Computed values

Formula	Symmetry	System	lab value	Functional	Remark	Calculated band gap [eV]
tetragonal CaTiO3	I4/mcm	+2.4% biaxial strain in the (001) plane, other dimensions held	unstrained CaTiO3 (Pnma): band gap = 3.5 eV (powder)	PBEsol+U	-	2.50
As2STe2	Cm	on the lattice of Sb2STe2	-	DFT-LDA	doubtful: the gap is so narrow that the bands may be crossed or inverted	0.10
tetragonal MoGeSi	I4mm	under uniaxial strain of +1.5% in the [001] direction, other dimensions fixed	-	r2SCAN meta-GGA	-	0.00
orthorhombic SiCO₄	C222₁	-	-	HSE06 hybrid DFT	-	8.54
monoclinic Al₄P₂AsSb	Cm	under uniaxial strain of +3% in the [010] direction, other dimensions fixed	-	PBE0@PBE	-	2.19
orthorhombic MgSnSe₂	Pmn2₁	-	-	HSE06@PBE	doubtful: the cell's symmetry or starting geometry may have kept it from a lower structure	1.22
monoclinic MgHfTa₂O₈	C2	[001] axis strained uniaxially by +1%	-	HSE06@PBE	-	5.71
monoclinic SnSi₂Ge₃	Cc	ε_biax = -0.75% in the (001) plane	-	HSE06@PBE	-	0.93
orthorhombic ScPb₂NbO₆	Pmm2	-	ScPb2NbO6 (alloy, Pm-3m): band gap = 3.2 eV (optical absorption edge)	DFT (PBE)	-	2.37
orthorhombic La₂PdNiGa₄	Amm2	[010] axis strained uniaxially by +0.5%	-	revPBE	-	0.00
HfZrS4	I41/a	-	-	HSE06@PBE	-	2.02
CrSbCl	P3m1	-	-	rev-vdW-DF2	not the ground state	0.00